Computed values

r2SCAN meta-GGA gives Ga₄Al₄P₅As₃ in Pmm2, no. 25 (under an applied pressure of 8 GPa) a lattice constant a of 3.818 Å, a lattice constant b of 7.637 Å, a lattice constant c of 10.76 Å, a density of 4.056 g/cm³, a mean distance to the nearest neighbour of 2.322 Å and a shortest distance from As to its first shell of neighbours of 2.369 Å. HSE06 hybrid DFT predicts that Cd₃Zn in Fm3̄m, no. 225 has a calculated band gap of 0.00 eV. HSE06+D3 predicts that C₆H₈As₂O₄S in P2₁/m, no. 11 (remark: doubtful: two programs disagree under rVV10) has a calculated band gap of 1.76 eV. GLLB-SC gives beta-quartz SiO₂ a calculated band gap of 9.84 eV. In experiments on SiO2 (amorphous, fused silica), the band gap is 9.0 eV (298 K). r2SCAN meta-GGA gives Cs₄RbCuSb₂ in R3̄m, no. 166 a volume of 44.4 Å³/atom. HSE06 hybrid DFT predicts that Cd₃Zn₃S₄Se₂ in C2/m, no. 12 has a volume of 19.7 Å³/atom. r2SCAN meta-GGA predicts that Au9InSn2 in P-6m2 (+3% biaxial strain in the (0001) plane, other dimensions held) has a calculated band gap of 0.00 eV. DD-RSH-CAM predicts that C12H10I2CdN2O4 in P-1 has a calculated smallest direct gap of 4.317 eV. r2SCAN+rVV10 predicts that Ni₂PdCuIn₈ in P422, no. 89 has a density of states within about 0.4 eV of the Fermi level of 0.433 states/eV per atom. r2SCAN meta-GGA predicts that K₂CuC₂O₆ in Fdd2, no. 43 has a volume of 14.0 Å³/atom. Experiment gives it a volume of 14.11 Å³/atom (diffraction). DFT (PBEsol) gives Sn₃SeTe₂ in P3̄m1, no. 164 (P3m1-type order, 17% pairs of dissimilar atoms) an energy relative to the P-3m1 order with 33% unlike pairs of 1.036 meV/atom. HSE06+D3 gives C₈H₆Se₂ in P2₁/c, no. 14 a calculated smallest direct gap of 3.351 eV and a hole mass (harmonic mean over directions) of 2.813 m_e. PET-OMat-S (machine-learned potential) predicts that YAgAl in P6̄2m, no. 189 has a volume of 21.5 Å³/atom. r2SCAN meta-GGA predicts that AlAgMo₂O₈ in P3̄m1, no. 164 (fixed ScAgMo₂O₈ cell) has an electron effective mass of 2.21 m_e. r2SCAN meta-GGA predicts that Mg7CdSi4 in P-43m (+2.25% shear strain between [110] and [001]) has an energy relative to the unstrained cell of 1.485 meV/atom and a shear stress of 1.031 GPa. DFT (PBEsol) gives SrNiSO₆ in P312, no. 149 a lowest optical phonon at the zone centre (negative if imaginary) of 129.9 cm⁻¹. r2SCAN+D3(BJ) predicts that LaAgGa in P6₃/mmc, no. 194 has a density of states within about 0.2 eV of the Fermi level of 0.831 states/eV per atom. HSE06+D3 gives C₄H₁₅B₁₁Br₆Sn in P1̄, no. 2 a calculated smallest direct gap of 4.895 eV. PET-OMAD-S (machine-learned potential) gives SrPdBr₆ in R3̄, no. 148 (uniaxial [11̄00] strain of -1%) a volume of 29.3 Å³/atom. HSE06 hybrid DFT predicts that BaSrTi₂O₆ in P4mm, no. 99 has a calculated band gap of 3.32 eV. When BaSrTi2O6 (alloy, Pm-3m) is measured, the band gap is 3.46 eV (film, optical absorption edge). r2SCAN+D3(BJ) predicts that TaSe₂ in R3̄m, no. 166 has a volume of 22.2 Å³/atom. In the lab, TaSe2 (P63/mmc) shows a volume of 21.58 Å³/atom (diffraction). HSE06 hybrid DFT predicts that CaSnO₃ in R3̄, no. 148 (-1.5% equibiaxial strain in (0001)) has a lattice constant a of 5.418 Å, a lattice constant c of 15.56 Å, a density of 5.209 g/cm³, a mean distance to the nearest neighbour of 2.086 Å, a shortest distance from Ca to its first shell of neighbours of 2.275 Å and a longest distance from Ca to its first shell of neighbours of 2.461 Å. Experimentally, unstrained CaSnO3 (R-3) has a = 5.487, c = 15.287 Å (diffraction). Experimentally, unstrained CaSnO3 (perovskite type, Pnma) has a density of 5.572 g/cm³ (X-ray cell volume). r2SCAN+SOC predicts that GaAl3P2Sb2 in Amm2 has a volume of 24.6 Å³/atom. DFT (PBEsol) predicts that Rh₄BiP₃S₄ in R3, no. 146 (P1-type order, 50% pairs of dissimilar atoms) has an energy relative to the R3 order of -0.003 meV/atom.